Simulation summary

compound	space group	system	theory	remark	result	lab value
Ta-Sc-Zn compound Ta3Sc2Zn	P4/mmm	-	DFT-HSE06	-	formation energy 0.16 eV/atom	-
Ga4AlAs5 (gallium aluminum arsenide)	R3m	on the lattice of Ga4AlP5	DFT-HSE06	-	calculated smallest direct gap 2.347 eV	Al0.2Ga0.8As (alloy, F-43m): band gap = 1.76 eV (film, low temperature, -400 mV bias, photocurrent onset)
Rb2ZrCl6 (rubidium zirconium chloride)	R-3	+3.6% biaxial strain in the (11-20) plane	HSE06+D3(BJ)	doubtful: the cells may differ in a second way, such as a distortion that only some of them made, so their differences needn't come from the stated change	calculated band gap 4.93 eV	-
SrCu2O2	I41/amd	+2% uniaxial strain along [001]	DFT-r2SCAN	-	energy relative to the unstrained cell 2.436 meV/atom; uniaxial stress, positive in tension 2.614 GPa	-
Pt	R-3m	-	DFT-PBEsol	-	volume 15.1 Å³/atom	Pt (Fm-3m): volume = 15.08 Å³/atom (diffraction)
Ti-Ru-Ag-Al compound Ti2Ru3AgAl2	P4/mmm	-	DFT-r2SCAN	-	resistivity at 300 K 16.4 μΩ cm	-
LaYMo2N6 (lanthanum yttrium molybdenum nitride)	Pm	+1.2% uniaxial strain along [001]	DFT-PBEsol	-	lowest optical phonon at the zone centre (negative if imaginary) 51.21 cm⁻¹	-
MnP-type VS	-	-0.5% biaxial strain in the (001) plane	DFT-r2SCAN	-	lowest optical phonon at the zone centre (negative if imaginary) 127.9 cm⁻¹	-
K2AgRhF6 (potassium silver rhodium fluoride)	Fm-3m	-	SevenNet-0 (machine-learned potential)	-	formation energy -1.98 eV/atom	-
KSnP	P3m1	-	WC	-	hole mass (harmonic mean over directions) 0.432 m_e	-
CuAlCOCl4	P-1	+1% uniaxial strain along [100]	PET-OMat-S+D3(BJ) (machine-learned potential)	-	volume 23.0 Å³/atom	unstrained CuAlCOCl4 (P-1): volume = 24.41 Å³/atom (298 K, diffraction)
HgAlSF	P3m1	-	rVV10	-	lowest optical phonon at the zone centre (negative if imaginary) 25.68 cm⁻¹	-